DFT results

cubic calcium metastannate by PBE => isotropic Poisson ratio (VRH) 0.265, longitudinal sound speed in the polycrystalline material 7.119 km s⁻¹, transverse wave speed cT in a polycrystalline solid 4.028 km s⁻¹, ΘD (elastic) 560.8 K [lab value: CaSnO3 (orthorhombic, Pnma): longitudinal speed of sound 6.97 km/s (polycrystal), transverse speed of sound 4.02 km/s (polycrystal)]
cubic gallium mononitride by PBEsol => isotropic Poisson ratio (VRH) 0.265, estimated Vickers hardness (empirical correlation) 15.91 GPa, longitudinal sound speed in the polycrystalline material 7.348 km s⁻¹, transverse wave speed cT in a polycrystalline solid 4.154 km s⁻¹, ΘD (elastic) 611.5 K [lab value: Knoop hardness 1830 kgf/mm² (zincblende); GaN (P63mc): Poisson's ratio 0.18 (single crystal, 298 K), transverse speed of sound 4.444 km/s (single crystal, average of measured single-crystal elastic constants), Debye temperature 600 K (298 K); GaN (wurtzite, P63mc): longitudinal speed of sound 8 km/s]
AlSb (aluminium antimonide) in #216, same cell size and shape as GaSb by r2SCAN => isotropic Poisson ratio (VRH) 0.276, longitudinal sound speed in the polycrystalline material 4.967 km s⁻¹, transverse wave speed cT in a polycrystalline solid 2.761 km s⁻¹, ΘD (elastic) 298.5 K [lab value: unstrained AlSb (F-43m): Poisson's ratio 0.268 (isotropic average of measured elastic constants), longitudinal speed of sound 4.91 km/s, transverse speed of sound 2.84 km/s, Debye temperature 292 K (referred to 0 K)]
diamond cubic elemental tin by SCAN => isotropic Poisson ratio (VRH) 0.267, estimated Vickers hardness (empirical correlation) 3.484 GPa, longitudinal sound speed in the polycrystalline material 3.604 km s⁻¹, transverse wave speed cT in a polycrystalline solid 2.031 km s⁻¹, ΘD (elastic) 205.2 K [lab value: Debye temperature 210 K (gray); Sn (I41/amd): longitudinal speed of sound 3.32 km/s (polycrystal, 295 K), transverse speed of sound 1.61 km/s; Sn (beta (white tin), I41/amd): Poisson's ratio 0.33; Sn (body-centred tetragonal, I41/amd): Knoop hardness 7 kgf/mm², or 0.069 GPa]
Cs2TeI6 in Fm-3m by PBE => isotropic Poisson ratio (VRH) 0.300, longitudinal sound speed in the polycrystalline material 2.164 km s⁻¹, transverse wave speed cT in a polycrystalline solid 1.157 km s⁻¹, ΘD (elastic) 108.0 K
diamond cubic elemental silicon in #227 by SCAN => isotropic Poisson ratio (VRH) 0.209, estimated Vickers hardness (empirical correlation) 10.55 GPa, longitudinal sound speed in the polycrystalline material 9.017 km s⁻¹, transverse wave speed cT in a polycrystalline solid 5.469 km s⁻¹, ΘD (elastic) 663.4 K [lab value: Poisson's ratio 0.22 (polycrystal, polysilicon), Vickers hardness 11.7 GPa (175 g load), longitudinal speed of sound 9101 m/s, transverse speed of sound 5.41 km/s, Debye temperature 647 K (calorimetric, low-temperature limit, T to 0 K)]
SnSiGe₂ in #115 by PBEsol => isotropic Poisson ratio (VRH) 0.240, estimated Vickers hardness (empirical correlation) 6.057 GPa, longitudinal sound speed in the polycrystalline material 4.881 km s⁻¹, transverse wave speed cT in a polycrystalline solid 2.854 km s⁻¹, ΘD (elastic) 323.9 K
SnSTe in #216 by PBEsol => isotropic Poisson ratio (VRH) 0.398, longitudinal sound speed in the polycrystalline material 2.866 km s⁻¹, transverse wave speed cT in a polycrystalline solid 1.180 km s⁻¹, ΘD (elastic) 131.0 K
LiBr (lithium bromide) in #225, same cell size and shape as LiCl by SCAN => isotropic Poisson ratio (VRH) 0.264, longitudinal sound speed in the polycrystalline material 5.162 km s⁻¹, transverse wave speed cT in a polycrystalline solid 2.921 km s⁻¹, ΘD (elastic) 378.4 K [lab value: unstrained LiBr (NaCl structure, Fm-3m): Poisson's ratio 0.255 (polycrystal, 298 K, Voigt-Reuss-Hill average of single-crystal constants, from single-crystal elastic constants), transverse speed of sound 2.072 km/s (polycrystal, derived from elastic constants and density, VRH average), Debye temperature 249 K (298 K, from elastic constants, from room-temperature elastic constants); unstrained LiBr (rock salt, Fm-3m): longitudinal speed of sound 3.624 km/s (295 K, Hill average of single-crystal elastic constants, ultrasonic pulse)]
vacancy-ordered double perovskite caesium hexachloroplumbate(IV) by PBE => isotropic Poisson ratio (VRH) 0.287, longitudinal sound speed in the polycrystalline material 1.948 km s⁻¹, transverse wave speed cT in a polycrystalline solid 1.065 km s⁻¹, ΘD (elastic) 107.8 K
V₂Zr in #227, same cell size and shape as ZrFe₂ by PBEsol => isotropic Poisson ratio (VRH) 0.426, longitudinal sound speed in the polycrystalline material 6.236 km s⁻¹, transverse wave speed cT in a polycrystalline solid 2.237 km s⁻¹, ΘD (elastic) 315.3 K [lab value: unstrained V2Zr (Laves phase, Fd-3m): Debye temperature 219 K (calorimetric)]
BaTiO₃ (barium metatitanate) in #221, same cell size and shape as PbTiO₃ by LDA => isotropic Poisson ratio (VRH) 0.250, longitudinal sound speed in the polycrystalline material 8.089 km s⁻¹, transverse wave speed cT in a polycrystalline solid 4.670 km s⁻¹, ΘD (elastic) 678.6 K [lab value: unstrained BaTiO3 (P4mm): Poisson's ratio 0.3 (ceramic, approximate value), longitudinal speed of sound 5.5 km/s, transverse speed of sound 2.9 km/s]
gallium(III) antimonide-I by MS2 => isotropic Poisson ratio (VRH) 0.249, estimated Vickers hardness (empirical correlation) 4.990 GPa, longitudinal sound speed in the polycrystalline material 4.214 km s⁻¹, transverse wave speed cT in a polycrystalline solid 2.435 km s⁻¹, ΘD (elastic) 263.4 K [lab value: Poisson's ratio 0.248 (isotropic average of measured elastic constants), microindentation hardness 469 kgf/mm², or 4.6 GPa, longitudinal speed of sound 4.26 km/s (298 K), transverse speed of sound 2.52 km/s, Debye temperature 266 K (referred to 0 K)]
Rb₂SeBr₆ in #225, same cell size and shape as K₂SeBr₆ by PBEsol => isotropic Poisson ratio (VRH) 0.289, longitudinal sound speed in the polycrystalline material 2.570 km s⁻¹, transverse wave speed cT in a polycrystalline solid 1.400 km s⁻¹, ΘD (elastic) 148.3 K
BN (boron nitride) in #216 by rev-vdW-DF2 => isotropic Poisson ratio (VRH) 0.118, estimated Vickers hardness (empirical correlation) 57.32 GPa, longitudinal sound speed in the polycrystalline material 15.91 km s⁻¹, transverse wave speed cT in a polycrystalline solid 10.47 km s⁻¹, ΘD (elastic) 1884 K [lab value: Poisson's ratio 0.15 (cubic), Vickers hardness 63 GPa, longitudinal speed of sound 16 km/s (zinc blende, orientational average, inelastic X-ray scattering), transverse speed of sound 10780 m/s (zinc blende, average calculated from measured elastic moduli), Debye temperature 1700 K (zincblende)]
LaIn3 in Pm-3m by PBE => isotropic Poisson ratio (VRH) 0.268, longitudinal sound speed in the polycrystalline material 3.443 km s⁻¹, transverse wave speed cT in a polycrystalline solid 1.938 km s⁻¹, ΘD (elastic) 211.9 K [lab value: Debye temperature 170 K (AuCu3 type, calorimetric, fit to heat capacity over 7-300 K)]